First-principles data

A (110) slab of tetragonal CoNi$_5$Cu$_4$ in P4/mmm (5.2 Å thick film) was studied in r²SCAN (remark: doubtful), where its spin polarisation of the electronic states near the Fermi level equals -63.77 %.
Neutral $\mathrm{Vac_{Ir}}$ in orthorhombic Zr$_3$IrN in Cmcm (30-atom supercell) was studied in GGA-PBEsol, where its mean density of states in a window of roughly ±0.4 eV centred on E$_F$ equals 0.681 states/eV per atom.
Neutral $\mathrm{Vac_{As}}$ (next to 3 Al and 1 In) in orthorhombic InAl$_2$As$_3$ in Cmc2$_1$ (36-atom supercell) was studied in sX-LDA, where its total spin moment m$_s$ of the cell equals 1 μB and its largest on-site spin moment equals 0.125 μB.
Within r²SCAN, $\mathrm{Au_{Mo}}$ (11-fold site) in monoclinic Mo$_3$Al$_8$ in C2/m (16.7% Au-doped) is found to have a mean density of states in a window of roughly ±0.4 eV centred on E$_F$ of 0.286 states/eV per atom.
Within LDA, spinel nickel orthogermanate is found to have a largest on-site spin moment of 1.527 μB. Experiment gives it an ordered moment of 2.2 μB (cubic, for Ni, 4.2 K).
Within r²SCAN, a (100) slab of tetragonal PbSe$_2$ (lead diselenide) in I4/mcm (9.6 Å thick film) is found to have a mean nearest-neighbor separation of 2.613 Å, a slab thickness between the outermost nuclei of 7.937 Å and a separation of the closest pair of atoms of 2.369 Å.
Within PET-OMat-S (machine-learned potential), triclinic TaNbP$_4$ in P1 is found to have an incompressibility of 139 GPa.
Within HSE, N substituting for O (3-fold site) in Rb2H2SeO2Cl4 in Cmc21 (1 in 8) (remark: doubtful: it includes the strain energy of another functional's geometry) is found to have a ΔE$_{sub}$ of 5.1 eV.
$\mathrm{W_{Am}}$ in hexagonal RbAmCO$_5$ in P6$_3$/mmc (substitution level 1/6) was studied in rMS-RPBEl, where its total spin moment m$_s$ of the cell equals 21 μB and its largest on-site spin moment equals 4.704 μB.
Within HSE, a (100) slab of orthorhombic Ru$_2$PtAl$_3$ in Cmmm (8.4 Å thick film) is found to have an electron work function of 4.8 eV.
Within GGA-PBEsol, Co7Ga3 in C2/m is found to have a magnetic moment per atom of 0.8 Bohr magnetons per atom.
The (010) surface of Ag2TlAsS4 in I222 (10.2 Å film) was studied in HSE (remark: doubtful), where its γ$_{surf}$ equals 0.1 J/m2.
A (100) slab of monoclinic CoAuCu$_4$Sn$_6$ in C2/m (18.7 Å thick film) was studied in HSE, where its mean density of states in a window of roughly ±0.2 eV centred on E$_F$ equals 0.366 states/eV per atom.
triclinic NaSO$_4$ in P-1 was studied in r²SCAN, where its average volume per atom equals 13 Å^3/atom. In experiments on NaSO4 (P-1), the volume is 12.66 Å³/atom (150 K, diffraction).
Neutral $\mathrm{Vac_{C}}$ in trigonal Ti$_2$C (dititanium carbide) in P-3m1 (27-atom supercell) was studied in r²SCAN, where its average outward relaxation of the first-neighbor shell around the defect equals 0.057 Å and its largest atomic shift in the host crystal equals 0.059 Å.
Within MACE-MPA-0+D3(BJ) (machine-learned potential), $\mathrm{Mg_{Te}}$ in hexagonal gallium monotelluride in P6$_3$/mmc (substitution level 1/16) is found to have a ΔE$_{sub}$ of 1.5 eV.